| Compound | Symmetry | Case | Functional | Remark | Result | experimental value |
|---|---|---|---|---|---|---|
| InGaN2 | P3m1 | +1.5% biaxial strain in the (0001) plane | PET-OMAD-S (machine-learned potential) | - | mean atomic volume 14 A^3/atom | - |
| InAlN2 | P3m1 | - | DFT (LDA) | - | directional harmonic mean hole mass ⟨1/m_h*⟩⁻¹ 0.491 m0 | - |
| hexagonal TaGe₂ | P6₂22 | uniaxially strained by +1% along [0001] | DFT-PBE | - | mean atomic volume 17 A^3/atom | unstrained TaGe2 (P6222): volume = 15.79 Å³/atom (diffraction) |
| cubic BaCl2 | Fm-3m | +0.5% uniaxial strain along [001] | DFT-PBEsol | - | ρ_calc 3.636 g/cm^3; nearest-neighbor distance averaged over all atoms 3.137 Å; shortest Cl nearest-neighbour distance 3.137 Å; distance from chlorine to the furthest atom in its first coordination sphere 3.137 Å; average transverse strain -0.141 % | unstrained BaCl2 (α, Pnma): density = 3.86 g/cm³ |
| wurtzite ZnTe | - | uniaxially strained by -2% along [0001] | bond-order (force field) | - | E_strain 2.617 meV atom⁻¹; σ (uniaxial, tension positive) -1.520 GPa | - |
| tetragonal WMoC | I4̄m2 | uniaxially strained by -0.8% along [110] | SevenNet-l3i5 (machine-learned potential) | - | mean atomic volume 13 A^3/atom | - |
| monoclinic InCu₇O₄ | C2/m | biaxial ε_∥ = -1%, (100) plane | MACE-MPA-0 (machine-learned potential) | - | mean atomic volume 14 A^3/atom | - |
| hexagonal In₂SeS | P6̄m2 | biaxial ε_∥ = +3%, (0001) plane | PET-MAD-S 1.6+D3(BJ) (machine-learned potential) | - | lowest zone-centre optic mode frequency (negative when imaginary) 21.80 cm-1 | - |
| rutile-type NiF₂ | - | - | PW91 | - | calculated E_gap 1.4 eV | band gap = 9.0 eV |
| Ga₆Se₅S | - | sheet | DFT-r2SCAN | doubtful | ionization potential 6.1 eV | - |
| rhombohedral AlIn₂GaO₆ | R3 | - | DFT-PBE | - | shear modulus (VRH average) 76.32 GPa; aggregate Young's modulus Y (VRH) 200.1 GPa; C11 311.8 GPa; C12 151.6 GPa; C13 104.5 GPa | - |
| SrHf5 | P2/m | - | DFT (LDA) | doubtful: it includes the strain energy of another functional's geometry | ΔE_f 0.4 eV atom⁻¹ | - |
| Pb4SSeTe2 | C2 | - | DFT (LDA) | doubtful: the gap is so narrow that the bands may be crossed or inverted | calculated E_gap 0.1 eV | - |
| orthorhombic ZrSi₄CGe₄ | Imm2 | - | MACE-MPA-0 (machine-learned potential) | without LO-TO splitting | highest Γ-point phonon frequency 479 cm-1 | - |
| SnSSe | - | sheet | DFT-PBEsol | doubtful | ionization potential 6.0 eV | - |
| alpha-CaAlF₅ | - | +3% shear deformation between [001] and [010] | PBE0@PBE | - | calculated E_gap 10.2 eV | - |
| trigonal Ba₃Si₆N₄O₉ | P3 | biaxial ε_∥ = +3%, (0001) plane | DFT-PBEsol | - | average electron effective mass 0.42 m0 | - |
| trigonal In₃GaSe₄ | P3m1 | - | PET-OMat-S+D3(BJ) (machine-learned potential) | - | ΔE_f -0.5 eV atom⁻¹ | - |
| wurtzite GaAs | P6₃mc | - | PBEsol+D3 | - | mean atomic volume 23 A^3/atom | GaAs (F-43m): volume = 22.59 Å³/atom (diffraction) |
| orthorhombic Ta₃NbO₁₀ | Amm2 | biaxial ε_∥ = -1.2%, (001) plane | HSE06@PBE | - | calculated smallest valence-to-conduction band gap at the same k-point 4.831 eV | - |
| rhombohedral GaAlO₃ | R32 | biaxial ε_∥ = -2%, (0001) plane | DFT-PBEsol | - | E_strain 12.60 meV atom⁻¹; average in-plane normal stress (+ tensile, − compressive) -10.88 GPa | - |
| TaNbC2 | C2/m | R-3m order | DFT-PBE | - | ρ_calc 11.02 g/cm^3; nearest-neighbor distance averaged over all atoms 2.231 Å | - |
| monoclinic Pb₆S₅Se | C2/m | - | PET-OMat-S (machine-learned potential) | - | mean atomic volume 28 A^3/atom | - |
| NaCl-type YP | - | - | WC | - | D(E) averaged from about 0.2 eV below to about 0.2 eV above E_F 0.111 states/eV per atom | - |
| trigonal RuCoIrSi₆ | P3m1 | - | PET-OMat-S (machine-learned potential) | - | K_0 165 GPa | - |
| monoclinic Nb₃W₃Co₆Ag | Cm | +4.5% shear deformation between [010] and [001] | PET-MAD-S 1.6 (machine-learned potential) | - | E_strain 7.270 meV atom⁻¹; shear stress 3.780 GPa | - |
| Mo₂ReS₃Se₃ | - | sheet, +1.5% equibiaxial in-plane strain | DFT-r2SCAN | doubtful: the average over energy may be far from the value at the Fermi level itself, and can even change the other way | D(E) averaged from about 0.2 eV below to about 0.2 eV above E_F 0.354 states/eV per atom | - |
| rhombohedral YGaN₂ | R3̄m | - | GW (G₀W₀@PBE) | - | calculated E_gap 2.3 eV | - |
| hcp Al | P63/mmc | - | revTPSS | - | mean atomic volume 16 A^3/atom | Al (Fm-3m): volume = 16.41 Å³/atom (diffraction) |
| orthorhombic NaMgF₃ | Cmcm | - | DFT-PBEsol | - | total (electronic + ionic) dielectric constant 6 | - |
| monoclinic TaNbMo₃ | Cm | uniaxially strained by -2% along [010] | PET-MAD-S 1.6 (machine-learned potential) | - | mean atomic volume 16 A^3/atom | - |
| trigonal Al₄TeSe₂S | P3m1 | - | SevenNet-l3i5+D3(BJ) (machine-learned potential) | - | ΔE_f -0.6 eV atom⁻¹ | - |